Computed values

## AgCs5Cl4 (space group I4/mmm, tetragonal), lattice fixed to that of Cs5AgBr4
GW (G0W0 from r2SCAN) results
computed direct gap Eg,dir: 3.772 eV

## Cd4YSr (space group I-4m2, tetragonal)
DFT-r2SCAN results
mean nearest-neighbour distance: 2.950 angstrom
a-axis lattice constant: 4.355 angstrom
unit-cell edge length c: 17.89 angstrom
⟨dNN⟩ (Cd site, 3-fold coordination): 2.762 angstrom

## AlYO3 (space group Pnma, orthorhombic), P = 3 GPa
DFT-r2SCAN results
static dielectric constant κ: 16
experimental value: AlYO3 (Pnma) at ambient pressure: static permittivity = 15.7 (at 10 GHz)

## Ag2HgGeSSe3 (space group Cm)
AM05 results
mean atomic volume: 25 A^3/atom

## α-MgSO4, P = 2.5 GPa
DFT-r2SCAN results
mean atomic volume: 11 A^3/atom
experimental value: MgSO4 (Cmcm) at ambient pressure: volume = 11.03 Å³/atom (300 K, diffraction)

## Pb2SnSe2Te (space group P3m1)
MACE-MPA-0 (machine-learned potential) results
enthalpy of formation: -0.5 eV/atom

## ceria (CeO2), -1.5% uniaxial strain parallel to [001]
WC results
computed direct gap Eg,dir: 2.035 eV
experimental value: unstrained CeO2 (fluorite, Fm-3m): smallest direct gap = 3.37 eV (powder, diffuse reflectance)

## Na2KPOS3 (space group Cm, monoclinic), P = 1 GPa
DFT-HSE06 results
computed direct gap Eg,dir: 4.373 eV

## ZnCu2SiS2Te2 (space group C2, monoclinic), (001) in-plane biaxial strain of +1.5%, no out-of-plane cell relaxation
DD-r2SCANH results
computed direct gap Eg,dir: 1.730 eV

## MgAu2O4 (space group I41/a)
DFT-HSE06 results
computed direct gap Eg,dir: 2.951 eV

## ZrIn2F6 (space group C2/m, monoclinic), -2% uniaxial strain parallel to [100]
HISS results
computed E_gap: 3.5 eV

## Al2Zn2CaBa (space group P-3m1, trigonal)
DFT-PBEsol results
mean atomic volume: 24 A^3/atom